First-principles data

Formula; Symmetry; Case; Theory; Remark; Result; experimental value
NdInOSe2; P4/nmm; at 4.5 GPa; HSE; -; volume 20.9 A^3/atom; -
ordered AlAs0.4Sb0.6; No. 119; -1% biaxial strain in the (001) plane; r²SCAN; -; "length of lattice vector a 4.189 angstrom; unit-cell parameter c 30.16 angstrom; crystal density 4.078 g/cm3; nearest-neighbor distance averaged over all atoms 2.556 angstrom; minimum distance from As to its nearest neighbors 2.502 angstrom; maximum first-shell bond length around arsenic 2.503 angstrom"; -
Sc2HfInC; P4/mmm; -; LDA+SOC; -; calculated band gap 0.00 eV; -
Cd2MgSTe2; No. 8; -; SCAN+rVV10; -; volume 30.4 A^3/atom; -
BeSrSbH; No. 156; -; GGA-PBEsol; -; "frequency of the lowest Γ-point optical mode (negative values denote imaginary frequencies) 125.5 cm^-1; average high-frequency dielectric constant 9.953; isotropically averaged refractive index n(λ → ∞) 3.155; signed birefringence (n_ε − n_ω) -0.319"; -
2H-CrS2; P63/mmc; +1.8% shear strain between [11-20] and [0001]; PET-MAD-S 1.6+D3(BJ) (machine-learned potential); -; frequency of the lowest Γ-point optical mode (negative values denote imaginary frequencies) 31.19 cm^-1; -
PtGe2; Pnnm; +2% biaxial strain in the (001) plane; r²SCAN; doubtful; strain energy 11.05 meV per atom; -
Nb3Ta2CN4; No. 156; on the lattice of Ta2W3CN4; AM05; -; average DOS within approximately ±0.2 eV of the Fermi level 0.283 states/eV per atom; -
Sc2ZnSnO6; R3; -2% uniaxial strain along [0001]; HSE; -; calculated band gap 4.88 eV; -
SiHF3; No. 36; at 4.5 GPa; HSE06+BSE; -; "electron–hole binding energy of the lowest direct excitonic state 2.546 eV; spectral position of the lowest-energy bright exciton 7.808 eV; index of refraction n at a wavelength of 589 nm accounting for electron-hole attraction 1.511"; -
CsC2O2; No. 12; -2.4% uniaxial strain along [010]; N12-SX; -; calculated smallest valence-to-conduction band gap at the same k-point 4.319 eV; -
orthorhombic Bi2SiO5; No. 36; -; GW (G₀W₀@PBEsol); -; calculated band gap 3.80 eV; -
AlZn2Nb; No. 123; -; HSE; -; volume 15.2 A^3/atom; -
Cd3HgSSeTe2; Cm; -; PET-OMAD-S (machine-learned potential); -; bulk modulus B_0 46 GPa; -
InB2P2Sb; No. 156; -; GGA-PBEsol; -; Debye temperature (elastic) 388.1 K; -
V2LuLaO8; No. 119; +0.5% biaxial strain in the (001) plane; GGA-PBEsol; -; "strain energy 0.474 meV per atom; mean in-plane stress (negative in compression) 1.089 GPa"; -
ordered Ta0.5Nb0.5N; No. 51; -; GGA-PBEsol; -; formation energy per atom -1.29 eV atom⁻¹; -
BeMgGe2P4; No. 82; -; revTPSS; doubtful: it includes the strain energy of another functional's geometry; formation energy per atom -0.27 eV atom⁻¹; -
Au5Cr; No. 65; -2.25% biaxial strain in the (001) plane; r²SCAN; -; "length of lattice vector a 4.062 angstrom; lattice parameter b 12.03 angstrom; unit-cell parameter c 4.168 angstrom; crystal density 16.91 g/cm3; nearest-neighbor distance averaged over all atoms 2.828 angstrom; minimum distance from Cr to its nearest neighbors 2.823 angstrom"; -
MgPdZn2; I4/mmm; -; r²SCAN; -; "length of lattice vector a 3.797 angstrom; unit-cell parameter c 8.198 angstrom; crystal density 7.349 g/cm3; nearest-neighbor distance averaged over all atoms 2.685 angstrom"; -
LiTi6As2; No. 189; -; r²SCAN; -; "crystal density 5.183 g/cm3; nearest-neighbor distance averaged over all atoms 2.568 angstrom; length of lattice vector a 6.920 angstrom; unit-cell parameter c 3.430 angstrom; mean distance d_avg of the 6 nearest atoms from the Li site 2.428 angstrom"; -
Pb2SbI; No. 166; -; GGA-PBEsol; -; volume 34.7 A^3/atom; -
TlMgI3; No. 11; -; r²SCAN+rVV10; -; average electron effective mass 0.43 m_0; -
Ga2Pt3Mn; No. 164; -; HSE; "not the ground state; without LO-TO splitting"; top zone-centre optical mode 216 cm^-1; -
ordered Mo0.5W0.5Se2; No. 187; -; r²SCAN+D3(BJ); -; frequency of the lowest Γ-point optical mode (negative values denote imaginary frequencies) 24.21 cm^-1; -
PtPdFr2O4; No. 38; -; HISS; -; volume 25.3 A^3/atom; -
CrMoV2; No. 225; +1.5% uniaxial strain along [110]; BLYP; -; calculated band gap 0.00 eV; -
SrPt5; P6/mmm; +1.2% biaxial strain in the (10-10) plane; LAK; -; average DOS within approximately ±0.2 eV of the Fermi level 0.576 states/eV per atom; -
InGaAl2P4; R3m; -; HSE12s; -; calculated smallest valence-to-conduction band gap at the same k-point 2.252 eV; -
hcp Pd; P63/mmc; -; GGA-PBEsol; doubtful; unscreened plasma energy in the basal plane 6.799 eV; Pd (Fm-3m): plasma energy = 5.46 eV (Drude fit by eye to infrared optical constants)
AlAgZr2; No. 123; -; PET-MAD-S 1.6 (machine-learned potential); -; bulk modulus B_0 102 GPa; -
ordered Hf0.75Ti0.25P; No. 156; -; MACE-MPA-0 (machine-learned potential); -; frequency of the lowest Γ-point optical mode (negative values denote imaginary frequencies) 76.33 cm^-1; -